Calculated properties

Calculations on hexagonal ThIrAl (P$\bar{6}$2m) (lattice parameters set to ThIrGa values) with GGA-PBEsol yield a near-Fermi-level density of states (DOS, window half-width ≈ 0.2 eV) of 0.618 states/eV per atom.

With r²SCAN, we obtain for Cd8Se3Te5 (Pm) (Pm order with 33% unlike pairs) a formation energy from the elements of -0.62 eV per atom.

Calculations on monoclinic ordered Hf$_{0.4}$Zr$_{0.6}$N (C2/m) with PET-OMat-S (machine-learned potential) yield a volume of 11.9 Å^3/atom.

Calculations on trigonal ordered CdSe$_{0.5}$Te$_{0.5}$ (P3m1) (biaxially strained by +3% in the (0001) plane) with GGA-PBE (remark: without LO-TO splitting) yield a highest phonon wavenumber at q = 0 (without LO–TO splitting) of 161 cm^-1.

Calculations on orthorhombic BiTaO$_4$ (Cmmm) with GGA-PBE yield a volume of 14.5 Å^3/atom. As measured, BiTaO4 (Pnna) has a volume of 13.72 Å³/atom (diffraction).

Calculations on rhombohedral ZnGeN$_2$ (R3m) with PBE+D3 yield a lowest zone-center optical phonon frequency (negative if imaginary) of 117.2 cm^-1.

With PW91, we obtain for monoclinic HfZrPtP (P2$_1$/m) (lattice parameters set to HfZrNiP values) a near-Fermi-level density of states (DOS, window half-width ≈ 0.2 eV) of 0.453 states/eV per atom.

With HSE, we obtain for an ultrathin sheet of Sb$_2$Te$_3$ a VBM depth below vacuum of 5.20 eV.

Calculations on SnSSe (P2/m) with PBE+D3(BJ) yield a volume of 24.1 Å^3/atom.

Calculations on an ultrathin sheet of ordered InSe$_{0.5}$S$_{0.5}$ with LDA yield a hole effective mass m$_h$* harmonically averaged over directions of 4.581 mₑ.

With GFN1-xTB (tight binding), we obtain for trigonal CoNi$_2$Si$_6$ (P$\bar{3}$m1) (biaxially strained by +1% in the (0001) plane) an E$_{strain}$ of 1.909 meV per atom and a mean in-plane stress (negative in compression) of 1.858 GPa.

Calculations on Ir with vdW-DF-cx yield an elastic stiffness constant C$_{44}$ of 275.7 GPa. As measured, it has a C44 of 256 GPa (single crystal, 300 K).

With r²SCAN, we obtain for orthorhombic Sb$_2$TiFeO$_6$ (Pmm2) (remark: not the ground state; doubtful: it includes the strain energy of another functional's geometry) a formation energy from the elements of -1.88 eV per atom.

With WC, we obtain for FeCoNi (P2/m) a near-Fermi-level density of states (DOS, window half-width ≈ 0.2 eV) of 0.834 states/eV per atom, an electron spin polarization in an energy window around E$_F$ of -60.25 % and a largest on-site spin moment of 2.647 μB.

Calculations on tetragonal TlAlAs$_2$ (P4/mmm) (at 4.5 GPa) with GGA-PBEsol yield a relative change in volume ΔV/V$_0$ of -7.428 %.

With HSE, we obtain for orthorhombic LiAlHf$_2$O$_6$ (Pmm2) (lattice parameters set to LiAlTi$_2$O$_6$ values) a calculated E$_g$ of 4.36 eV.